DFT results

HSE06 run on ScPb2TaO6 (P4/mcc) finished: cell volume per atom = 13.4 Å3/atom
r2SCAN+rVV10 run on C28H22O2S4 (P2_1/c), under 1.5 GPa pressure (remark: doubtful: the cell isn't fully relaxed) finished: cell volume per atom = 9.6 Å3/atom [experimental value: C28H22O2S4 (P21/c) at ambient pressure: volume = 10.96 Å³/atom (173 K, diffraction)]
PBEsol run on MnIr2Ga4 (R-3m) finished: E_f = -0.39 eV atom⁻¹
r2SCAN run on Ru2PtNiAl4 (P4mm) finished: D(E) averaged from about 0.2 eV below to about 0.2 eV above EF = 0.379 states/eV per atom, G_Hill = 103.3 GPa, Hill-averaged Young's modulus = 264.9 GPa, C11 = 302.8 GPa, C12 = 162.0 GPa, C13 = 132.6 GPa
GW (G₀W₀@PBE) run on Mg7S2Te5 (R3m) finished: calculated minimum vertical band gap = 2.873 eV
r2SCAN run on Pd3Te8 (R-3), under 8 GPa pressure finished: D(E) averaged from about 0.4 eV below to about 0.4 eV above EF = 0.454 states/eV per atom
AM05 run on Sn2Pb3Si3 (Amm2), +0.75% (001) biaxial strain finished: calculated bandgap = 0.00 eV
r2SCAN run on RbCN (R3m) finished: E_f = -0.41 eV atom⁻¹ [experimental value: RbCN (Fm-3m): formation enthalpy = -117 kJ/mol (298.15 K)]
BEEF-vdW run on PbGa2 (I4/mmm) (remark: doubtful) finished: average electron speed at the Fermi level = 11.60 10⁵ m/s
r2SCAN run on NbIrSi (F-43m), with the lattice vectors of NbIrGe finished: bulk modulus K = 187 GPa
r2SCAN run on Mn2C (Pnnm), ↑↑↓↓ spin order (remark: doubtful) finished: energy relative to the solution from a ferromagnetic initial guess = 127.5 meV per Mn atom
r2SCAN run on CoFe7B4 (Amm2) (remark: doubtful: it includes the strain energy of another functional's geometry) finished: E_f = -0.22 eV atom⁻¹